1. MgLaPt in P31m, neutral N interstitial, 27-atom cell, from the pure elements: PET-OMAD-S (machine-learned potential) formation enthalpy -1.09 eV
2. cubic SrCa₇ in Fm3̄m, Y(Sr) center, 1 in 4: r2SCAN mean density of states in a window of roughly ±0.4 eV centred on E_F 1.139 states/eV per atom
3. tetragonal Ca₂AgIn₅ in I4/mmm: LDA mean density of states in a window of roughly ±0.4 eV centred on E_F 0.488 states/eV per atom
4. V4In2CN in P-3m1, (10-10) surface, 7.8 Å film: PBEsol net magnetic moment μ 0.14 μB per atom
5. TaPd₂Zn, slab model of the (110) surface, about 8 Å thick, with Rh for the outermost Pd: HSE06 computed band gap 0.00 eV
6. tetragonal La₂IrRhB₂N₂ in P4̄m2: HSE06 (remark: doubtful: it includes the strain energy of another functional's geometry) heat of formation -1.23 eV/atom
7. β-Ti3Au in Pm-3n: WC mean density of states in a window of roughly ±0.4 eV centred on E_F 1.115 states/eV per atom
8. monoclinic In₅Ga₃Se₈ in Pm: PET-OMat-S+D3(BJ) (machine-learned potential) heat of formation -0.50 eV/atom
9. epsilon-InSe in P6̄m2, freestanding sheet, 1 layer: SCAN conduction band minimum below the vacuum level 4.28 eV [measured: InSe (layered, R3m): electron affinity = 4.45 eV (few layers)]
10. rhombohedral FeCuO₃ in R3̄, (0001) surface, 4.5 Å film: PBEsol (remark: not the ground state) work function φ 5.29 eV
11. trigonal HfTiN in P3m1, (112̄0) surface, 12.4 Å film: HSE06 mean density of states in a window of roughly ±0.2 eV centred on E_F 0.428 states/eV per atom
12. hexagonal BaSb in P6̄2m, K(Ba) center (site 2 of 2), 1 in 18: rev-vdW-DF2 (remark: doubtful: it includes the strain energy of another functional's geometry) energy of substitution 1.65 eV